Compound & Space group & Case & Method & Result & observed \\
\hline
SrAcCrO4 & I4mm & - & r2SCAN+U & density ρ 7.37 g/cm^3; energy above the convex hull of competing phases -4 meV/atom & - \\
CoRh & P4/nmm & - & GGA-PBEsol & density ρ 11.12 g/cm^3; DOS at E_F 1.28 per eV per atom & - \\
Bi2TcO5 & C2/m & - & r²SCAN & formation energy per atom -1.4 eV per atom & - \\
Lu2WOs5Si2 & P4/mbm & - & GGA-PBE & density ρ 15.94 g/cm^3; energy above the convex hull of competing phases 71 meV/atom; cohesion energy 7.16 eV per atom; DOS at E_F 0.16 per eV per atom & - \\
CaCuAs2 & P4/nmm & - & r²SCAN & density ρ 5.34 g/cm^3; energy above the convex hull of competing phases 49 meV/atom; cohesion energy 3.59 eV per atom; DOS at E_F 0.56 per eV per atom & - \\
Ti2InN MAX phase & - & - & r²SCAN & formation energy per atom -1.2 eV per atom & - \\
BaCuScS3 & Cmcm & - & r²SCAN & atomic volume 21 A^3/atom & - \\
CuGaBr4 & P-42c & - & HSE06+D3 & net magnetic moment μ 0.0 μ_B/atom & - \\
Pb4Cu3OsO12 & R3 & - & r²SCAN & atomic volume 13 A^3/atom & - \\
magnesium bichromate & C2 & element: Li & the filling of voids (a learned potential's choice of filling) & lithium atoms accommodated per host formula unit 1 & - \\
CsNbI4Cl2 & C2 & - & r²SCAN & electronic dielectric permittivity ε_el (r2SCAN meta-GGA) 4.36 & - \\
K2(OH)Br & P2_1/m & - & HSE & calculated E_g^dir 5.17 eV & - \\
Bi2ScGaO6 & Cm & - & r2SCAN+rVV10 & atomic volume 13 A^3/atom & - \\
thallous perrhenate & I4_1/a & - & r²SCAN & density ρ 6.90 g/cm^3; cohesion energy 5.16 eV per atom & TlReO4 (phase not stated): density = 6.89 g/cm³ \\
Zr6AlSi & Pm-3 & - & r²SCAN & density ρ 6.04 g/cm^3; energy above the convex hull of competing phases 161 meV/atom; cohesion energy 5.60 eV per atom; DOS at E_F 0.91 per eV per atom & - \\
Sr2CuFeO3Se & P4/nmm & - & r²SCAN & highest magnetic moment on any atom 3.61 Bohr magnetons; J_s 0.00 T; energy of the lowest non-ferromagnetic order relative to the ferromagnetic state -245 meV per magnetic atom & ordered moment = 4.07 μB (for Fe, 1.5 K, neutron powder diffraction) \\